rhombohedral BiFeO3 (R3c) | r2SCAN+rVV10 | V/N: 12 Å³/atom [measured: volume = 12.46 Å³/atom (298 K, diffraction)]